ordered Hf$_{0.5}$Ti$_{0.5}$O$_2$ (P$\bar{4}$m2, No. 115), at p = 3 GPa | MACE-MPA-0 (machine-learned potential) | cell volume per atom: 10 Å³ per atom
Mg2BeZnTe4 (R3m) | LDA | cell volume per atom: 29 Å³ per atom
CdS (P63mc) | optB88-vdW | cell volume per atom: 26 Å³ per atom [observed: CdS (F-43m): volume 24.81 Å³/atom (diffraction)]
hafnium vanadium phosphide HfVP$_2$ (Imm2, No. 44) | PBEsol | cell volume per atom: 15 Å³ per atom
trigonal BaSi2 (P-3m1), at 4 GPa | LDA | cell volume per atom: 23 Å³ per atom [observed: BaSi2 (P-3m1) at ambient pressure: volume 25.20 Å³/atom (diffraction)]
ordered PbSn$_2$S$_{1.5}$Se$_{1.5}$ (Pm, No. 6), -0.5% strain applied along the [001] axis | rSCAN | cell volume per atom: 27 Å³ per atom
Sr2IrO4 (I4/mmm) | PET-OMat-S (machine-learned potential) | cell volume per atom: 14 Å³ per atom [observed: Sr2IrO4 (I41/acd): volume 13.89 Å³/atom (diffraction)]
yttrium indium nitride YIn$_2$N$_3$ (Immm, No. 71), -0.8% isotropic strain within the (001) plane | PET-OMat-S (machine-learned potential) | cell volume per atom: 13 Å³ per atom
cobalt ruthenium oxide CoRu$_2$O$_4$ (Fd$\bar{3}$m, No. 227) | PBEsol (remark: doubtful) | cell volume per atom: 10 Å³ per atom
BaSr2Sn3O9 (P4/mmm), +3% biaxial strain in the (001) plane | r2SCAN | cell volume per atom: 14 Å³ per atom
CoMn intermetallic (R$\bar{3}$m, No. 166) | MEAM (force field) | cell volume per atom: 12 Å³ per atom
NiAg intermetallic (R$\bar{3}$m, No. 166) | PBEsol | cell volume per atom: 14 Å³ per atom
CsP$_4$F$_{13}$ (I$\bar{4}$, No. 82), -1.5% strain applied along the [001] axis | SevenNet-l3i5 (machine-learned potential) | cell volume per atom: 18 Å³ per atom
ordered Hg$_{0.25}$Zn$_{0.75}$Te (Amm2, No. 38), -3% strain applied along the [010] axis | Stillinger-Weber (force field) | cell volume per atom: 29 Å³ per atom
ordered TaW$_{0.5}$Mo$_{0.5}$S$_4$ (Cm, No. 8) | LDA | cell volume per atom: 17 Å³ per atom
AgAuCd2Bi2 (R3m), -1% biaxial strain in the (0001) plane | PBE | cell volume per atom: 26 Å³ per atom